Computed values

Formula  Space group  Case  Functional  Volume [Å³ per atom]  measured
β-UCdO<sub>4</sub>  -  +0.8% uniaxial strain along [001]  r2SCAN  14  unstrained UCdO4 (Cmmm): volume = 14.09 Å³/atom (diffraction)
Ni<sub>2</sub>CuSn  Fm-3m  at 4 GPa  HSE06  13  Ni2CuSn (Fm-3m) at ambient pressure: volume = 13.05 Å³/atom (diffraction)
face-centered cubic Xe  -  -  HSE06+D3  72  -
MgSnSb<sub>2</sub>  I-42d  -  r2SCAN  35  -
Sr<sub>2</sub>Pb<sub>4</sub>O<sub>4</sub>BrCl<sub>3</sub>  P1  -2% biaxial strain in the (001) plane  r²SCAN+rVV10  24  -
HfZrAl  P6<sub>3</sub>/mmc  -  TPSS  20  -
CaIrIn  Pnma  -  r2SCAN  22  -
YZrN<sub>2</sub>  P4/mmm  -  r2SCAN  13  -
La<sub>2</sub>Cu<sub>2</sub>PbSn  P-6m2  +0.8% biaxial strain in the (0001) plane  PBEsol  25  -
Sr<sub>2</sub>Cu<sub>2</sub>O<sub>5</sub>  Pbam  +2.4% uniaxial strain along [100]  PET-OMAD-S (machine-learned potential)  12  -
BeSiAs<sub>2</sub>  Amm2  -  revTPSS  19  -
RuAl<sub>2</sub>  Fddd  +3.6% uniaxial strain along [010]  PET-OMat-S+D3(BJ) (machine-learned potential)  14  -
InSbSe<sub>2</sub>  C2/c  -  r2SCAN  28  -
TiPtS<sub>4</sub>  P-3m1  -  rev-vdW-DF2  19  -
V10Ru  C2/m  -  r²SCAN+rVV10  13  -
NaBrF<sub>2</sub>  R-3m  -3.6% biaxial strain in the (0001) plane  PBEsol  17  -